Simulation summary

With r2SCAN, we obtain for YNiCuSi2 in I-4m2 an incompressibility of 137 GPa.
Calculations on LiHf3N4 in I4/mmm with r2SCAN+rVV10 yield a formation enthalpy of -1.88 eV/atom.
With r2SCAN+rVV10, we obtain for tetragonal LiBiF$_{4}$ in I4$_{1}$/a, No. 88 a calculated VBM–CBM gap of 5.37 eV.
Calculations on triclinic Sb$_{17}$S$_{27}$(-111) in P1, No. 1 with r2SCAN yield a surface energy per unit area of 0.16 J m⁻².
Calculations on BaSrZnTeO6 in F-43m with r2SCAN yield a magnetization M of 0.00 μ_B/atom.
Calculations on triclinic Sr$_{7}$RhRu$_{8}$F$_{48}$ in P1, No. 1 with r2SCAN (remark: the magnetic order is undecided) yield a magnetization M of 0.11 μ_B/atom.
Calculations on triclinic Na$_{2}$LiNi$_{3}$O$_{6}$ in P-1, No. 2 with r2SCAN+U+rVV10 yield a calculated minimum direct energy gap of 0.76 eV.
With r2SCAN, we obtain for rhombohedral CdInSbTe(01-18) in R3m, No. 160 a surface energy per unit area of 0.35 J m⁻².
With r2SCAN+rVV10, we obtain for monoclinic Sc$_{5}$SbTe$_{5}$ in C2/m, No. 12 an equilibrium crystal shape (ECS) elongation of 1.05, an ECS flatness of 1.12, an area fraction of the dominant facet family in the Wulff shape of 36 %, an average surface energy of the equilibrium crystal shape of 0.56 J m⁻², a formation energy of a 5-nanometer particle of -1.229 eV/atom and a sphericity of the Wulff shape of 0.82.
With HSE06, we obtain for monoclinic Cu2SiS3 in Cc a formation energy of the most stable exchange antisite pair of 2.49 eV.
Calculations on triclinic SrPt$_{7}$(SO$_{4}$)$_{8}$(01-1) in P-1, No. 2 with r2SCAN (remark: may be polar) yield a surface energy per unit area of 0.57 J m⁻².
With r2SCAN, we obtain for tetragonal KCd$_{2}$Ge$_{2}$(101) in I4/mmm, No. 139 (a different cut) a surface energy per unit area of 0.57 J m⁻².
With HSE06, we obtain for pyrochlore Lu$_{2}$Ge$_{2}$O$_{7}$ a magnetization M of 0.00 μ_B/atom.
With r2SCAN, we obtain for the chlorine interstitial in cubic Ti$_{3}$Ga$_{2}$N in P4$_{1}$32, No. 213 (remark: with one N atom pushed out of its site, with the framework broken) a Cl–host binding energy for a single guest atom of -2.50 eV.
Calculations on FeGa in Pm-3m (no spin) with r2SCAN yield a V/N of 11.6 Å³/atom. Experimentally, FeGa (R-3m) has a volume of 13.33 Å³/atom (diffraction).
With G0W0@r2SCAN (with r2SCAN's spin-orbit coupling added), we obtain for monoclinic ordered Mg$_{0.2}$Hg$_{0.4}$Cd$_{0.4}$Se in C2, No. 5 a calculated smallest direct gap from G0W0 with spin-orbit coupling of 1.29 eV and a calculated E$_{g}$,dir − E$_{g}$ (G0W0+SOC) of 0.00 eV.